According to PBE, AlN₆Sc₅ (space group C2/m, monoclinic) has a cell parameter a of 16.33 Å, a cell length b of 3.148 Å and a c of 5.469 Å.
At the PBE+D3(BJ) level, Al₂MgS₂Se₂ (space group R3̄m, rhombohedral) (ε_biaxial = -2.4%, strain plane (0001) in the ordered-cell basis) shows a cell parameter a of 3.694 Å and a c of 37.81 Å.
According to PBEsol, SnGe3O8 (space group Immm) has a theoretical density of 6.337 g/cc, a ⟨d_NN⟩ of 1.909 Å, a cell parameter a of 5.949 Å, a cell length b of 6.353 Å, a c of 6.442 Å and an average distance between Sn and its 6 nearest neighbours of 2.024 Å.
According to r2SCAN, HfMn₂Sb₂Ta₃ (space group Pm, monoclinic) has a net spin moment of 0.49 μ_B/atom.
According to PBEsol, the (110) surface of vacancy-ordered double perovskite Cs2SnCl6 (space group Fm-3m) (11.0 Å film) has a CBM depth below vacuum of 4.46 eV.
At the PBE level, the (001) facet of cubic CoSe₂ (space group Pa3̄, cubic) (5.8 Å slab) shows a net spin moment of 0.33 μ_B/atom.
According to PBE, the (001) surface of rock-salt LuS (space group Fm-3m) (21.2 Å film) has a work function φ of 2.37 eV.
At the r2SCAN level, the (010) facet of AsGaIn₂Sb₂ (space group Imm2, orthorhombic) (11.4 Å slab) shows a work function φ of 4.36 eV.
At the EAM (force field) level, AlCu₂Ni (space group R3̄m, rhombohedral) shows a compression modulus of 77 GPa.
According to PET-OMAD-S+D3(BJ) (machine-learned potential), zinc-blende CdTe (space group F-43m) has a V/N of 33.0 Å^3/atom. In experiments on it, the volume is 34.01 Å³/atom (diffraction).
According to LDA (VWN), SiTi (space group Cmmm, orthorhombic) has a DOS near E_F (about ±0.2 eV) of 0.540 states/eV per atom.
According to r2SCAN, AlN₃Sc₂ (space group I4/mmm, tetragonal) has a Voigt–Reuss–Hill shear modulus of 170.3 GPa, a polycrystalline Young's modulus (Hill) of 405.6 GPa, a C11 of 455.1 GPa, a C12 of 56.77 GPa, a C13 of 134.8 GPa and a C33 of 407.8 GPa.
According to PET-OMat-S (machine-learned potential), the point defect Vac_Nb⁰ (next to 4 S and 3 Se) in a sheet of Nb₂PdS₃Se₃ (pure-element reservoirs, 27-atom supercell) has a defect formation energy of 5.07 eV.
According to PBE, the (11-20) surface of Li2TaSbO6 (space group R-3) (10.4 Å film) has a CBM depth below vacuum of 4.79 eV.
At the r2SCAN level, the point defect Al_As in AsSiV₆ (space group Pm3̄, cubic) (on 1 of 4 sublattice sites) shows a cell parameter a of 4.707 Å, an avg. dopant–NN distance (12 neighbors) of 2.657 Å and a ΔV/V (per-atom volumes) of 0.588 %.
According to PBEsol, a neutral O vacancy in ZrGeO4 (space group I41/a) (24-atom cell, from the pure elements) has a defect formation energy of 4.05 eV.